Simulation summary

Na₂Pd₃Pb₄ (space group No. 166) | r2SCAN | volume 24.0 Å³/atom
SrCdGeS₄ (space group No. 40) | r2SCAN | volume 24.8 Å³/atom
TlGdMg₂O₅ (space group No. 63) | r2SCAN | volume 12.0 Å³/atom
LaTi(BO₃)₂ (space group No. 148) | r2SCAN | volume 11.5 Å³/atom
Pt₂SeI₂ (space group No. 119) | r2SCAN+D4 | volume 28.3 Å³/atom
ScNbS₂ (space group No. 194) | r2SCAN | volume 16.4 Å³/atom
ReIr₂Ge₅As₂ (space group No. 107) | r2SCAN | volume 16.6 Å³/atom
Ni₂Mn₃O₈ (space group No. 12) | HSE06 | volume 9.9 Å³/atom
LuZrNi4 (space group F-43m) | r2SCAN | volume 14.0 Å³/atom
Ca₂PbO₄ (space group No. 55) | r2SCAN | volume 13.8 Å³/atom [lab value: volume 13.73 Å³/atom (diffraction)]
NiCrSe2 (space group P-3m1) | r2SCAN | volume 17.0 Å³/atom
NaAs2F7 (space group Imm2) | r2SCAN+rVV10 | volume 13.5 Å³/atom
FeF₄ (space group No. 109) | HSE06 | volume 12.8 Å³/atom
cotunnite-type UO₂ | r2SCAN | volume 12.9 Å³/atom [lab value: UO2 (Fm-3m): volume 13.63 Å³/atom (diffraction)]
TlScZrS6 (space group C2/c) | r2SCAN+rVV10 | volume 21.9 Å³/atom
Cs₃NaTe (space group No. 62) | PBE | volume 71.5 Å³/atom